Simulation summary

formula & space group & functional & result & measured \\
\hline
Rb₃Ba₁₀Cu₂Nb₁₅O₅₀ & P2/m & r2SCAN & volume 15.0 Å^3/atom & - \\
La₂BeGeO₆ & Fm3̄m & r2SCAN & incompressibility 201 GPa & - \\
Zr₂IrAl₃ (123̄2) surface & R3̄m & r2SCAN & workfunction 3.88 eV & - \\
Na₅Mg₄Au₅Sc₂Sn₄O₂₀ & P1̄ & r2SCAN & formation energy per atom -2.01 eV atom⁻¹ & - \\
Zn₉In(CN₂)₁₀ & P1 & SCAN & volume 13.3 Å^3/atom & - \\
LaAcCoAlO6 & F-43m & r2SCAN & mass per unit volume 8.14 g/cc; formation energy ΔEcp relative to the most competing phases 8 meV per atom; cohesive energy 6.35 eV atom⁻¹ & - \\
Ge₂SiO₆ & P4₂/mnm & r²SCAN, without spin-orbit coupling, over all directions & me* 0.34 mₑ & - \\
TiW₃C₄ (011̄5) surface & R3m & r2SCAN & specific surface energy 3.40 J/m² & - \\
Zr & Cmcm & r2SCAN & volume 23.3 Å^3/atom & Zr (Im-3m): volume = 23.72 Å³/atom (diffraction) \\
KIr₄GaAl₂Ge & P4/nmm & r2SCAN & incompressibility 41 GPa & - \\
Li₄RhTa₇O₂₂ & C2 & r²SCANh & volume 11.8 Å^3/atom & - \\
Zn₃BeAlAsS₄ & C2 & r2SCAN & formation energy per atom -0.92 eV atom⁻¹ & - \\